Computed values

| crystal | symmetry | system | theory | total (electronic + ionic) dielectric constant | experimental value |
|---|---|---|---|---|---|
| KRb3Br2Cl2F4 | Amm2 | - | r2SCAN | 7.8 | - |
| Mg2Zn2S3Se | P3m1 | +1% uniaxial strain along [11-20] | PBEsol | 8.3 | - |
| Rb2TlInO4 | P2/m | -2% biaxial strain in the (010) plane | r2SCAN | 11.5 | - |
| α-Ga2O3 | R-3c | -3.6% biaxial strain in the (10-10) plane, other dimensions held | r2SCAN | 11.7 | Ga2O3 (alpha, corundum, R-3c): static permittivity 18.01 (film, along c, 300 K, infrared ellipsometry with LST relation) |
| 8H-ZnS | - | +0.8% biaxial strain in the (11-20) plane | r2SCAN | 8.6 | unstrained ZnS (phase not stated): static permittivity 8.3 (300 K) |
| RaP2O6 | P-31m | - | r2SCAN+D4 | 9.9 | - |
| Li6PO5Br | F-43m | on the lattice of Li6PO5Cl | r2SCAN | 9.0 | - |
| YTlSSe | P-6m2 | -1.2% uniaxial strain along [0001] | PBEsol | 21.3 | - |